rhombohedral ScGa₃O₆ [R3] was studied in GFN1-xTB (tight binding), where its bulk modulus B equals 127 GPa.
Within HSE03, monoclinic SnZnTe₂ [Cm] is found to have a calculated band gap of 0.00 eV.
trigonal SiGe [P3̄m1] (-3% [0001] uniaxial strain) was studied in GFN1-xTB (tight binding) (remark: without LO-TO splitting), where its maximum zone-center phonon frequency (no LO-TO splitting) equals 418 1/cm. Measurements on Si0.5Ge0.5 (diamond-type random alloy, Fd-3m) find a highest zone-centre phonon of 490 cm⁻¹ (film, 300 K, Raman scattering).
Within PBE+D3, cubic GaAl₃N₄ [P4̄3m] ((001)-plane biaxial strain: +0.8%) is found to have a calculated E_g (direct) of 3.377 eV. Measurements on Al0.75Ga0.25N (alloy, wurtzite, P63mc) find a band gap of 5.25 eV (film, 300 K, deep-UV photoluminescence).
Within r2SCAN, theta-Al₂Cu [I4/mcm] is found to have an E_form of -0.16 eV atom⁻¹. In experiments on Al2Cu (I4/mcm), the formation enthalpy is -40.2 kJ/mol, or -0.139 eV/atom (θ).
orthorhombic PdAuSn₈ [C222] was studied in PBE, where its E_form equals -0.15 eV atom⁻¹.
Within PBEsol, rutile germanium dioxide [P4₂/mnm] (-1.2% [001] uniaxial strain) is found to have a lattice parameter along the a axis of 4.445 Å, a c-axis length of 2.852 Å, a calculated density of 6.165 g cm⁻³, a mean distance to the closest neighbouring atom of 1.875 Å, a min. O–1NN distance of 1.875 Å and a distance from O to its farthest first-shell neighbor of 1.926 Å. In the lab, unstrained GeO2 (argutite (tetragonal), P42/mnm) shows a = 4.395, c = 2.852 Å. In the lab, unstrained GeO2 (argutite, P42/mnm) shows a density of 6.28 g/cm³ (from X-ray cell).
orthorhombic SiGeO₄ [Pnc2] was studied in LAK (remark: doubtful), where its hole conductivity effective mass (directional harmonic mean) equals 1.031 m₀.
Within rigid-ion Morse (force field), cubic BST50 [Fm3̄m] (sheared by +1.5% between the [110] and [001] axes) is found to have a strain energy of 1.123 meV atom⁻¹ and a stress in shear of 1.925 GPa.
tetragonal MoCoNi [I4mm] was studied in MACE-MPA-0 (machine-learned potential), where its C44 equals 126.2 GPa, its VRH Poisson's ratio equals 0.335, its polycrystalline longitudinal elastic wave velocity v_l equals 5.392 km/s, its isotropic aggregate V_S equals 2.685 km/s and its Debye characteristic temperature from elastic data equals 386.4 K.
Within PBEsol, PtNiCu2Al4 [Pmmm] (-2% biaxial strain in the (001) plane) is found to have a distance from Al to its farthest first-shell neighbor of 3.206 Å and a strain perpendicular to the (001) plane of 3.597 %.
L12 PdCu₃ [Pm3̄m] ((001)-plane biaxial strain: -2%) was studied in MEAM (force field), where its cell volume per atom equals 11.9 Å^3/atom. Measurements on unstrained PdCu3 (Pm-3m) find a volume of 12.56 Å³/atom (diffraction).
Within PBEsol, a sheet of ZrSnS4 (on the lattice of ZrSnSe4) is found to have an IP of 6.68 eV.
Within PW91, HFeSe2 [Pnnm] (+1.6% biaxial strain in the (001) plane) is found to have a net spin moment of 0.26 Bohr magnetons per atom.
Within MACE-MPA-0 (machine-learned potential), cubic MnZn₃ [Pm3̄m] (remark: not the ground state) is found to have a bulk modulus B of 90 GPa.
Within rev-vdW-DF2, tetragonal Fe₃CoTe₄ [P4̄m2] ((001)-plane biaxial strain: +1.5%) is found to have a cell volume per atom of 21.6 Å^3/atom.
Within PBE+D3(BJ), SbBiCl4I4 [Pmmm] (on the lattice of SbNbCl4I4) is found to have a mean distance to the closest neighbouring atom of 2.715 Å and a mean Bi-site bond distance (CN = 2) of 2.626 Å.
Within PBE, tetragonal BaCrSb₂ [I4/mmm] (2 GPa) is found to have a cell volume per atom of 28.9 Å^3/atom.
ScAlN2 [R-3m] was studied in PET-OMat-S (machine-learned potential), where its cell volume per atom equals 10.0 Å^3/atom.
Within PBEsol+U, rhombohedral Sr₃VMnO₈ [R3m] is found to have a maximum local spin moment of 1.573 μB.
A sheet of ZnGeI4 was studied in PET-OMat-S (machine-learned potential), where its E_form equals -0.54 eV atom⁻¹.
trigonal Sn₂Pt₃Se₁₀ [P3̄m1] was studied in PET-OMat-S (machine-learned potential) (remark: doubtful: it includes the strain energy of another functional's geometry), where its E_form equals -0.35 eV atom⁻¹.
Within Vashishta (force field), alpha-quartz silica ((0001)-plane biaxial strain: +1%, cell clamped out of plane) is found to have a strain energy of 0.691 meV atom⁻¹ and an average in-plane stress (tensile positive) of 0.866 GPa.
trigonal TiMo₂SiC₄ [P3m1] (ordering with P3m1 symmetry, 10% of pairs unlike) was studied in r2SCAN, where its density of states N(E) averaged over approximately E_F ± 0.4 eV equals 0.438 states/eV per atom and its ΔE relative to the P3m1 ordered structure (20% unlike pairs) equals 27.18 meV atom⁻¹.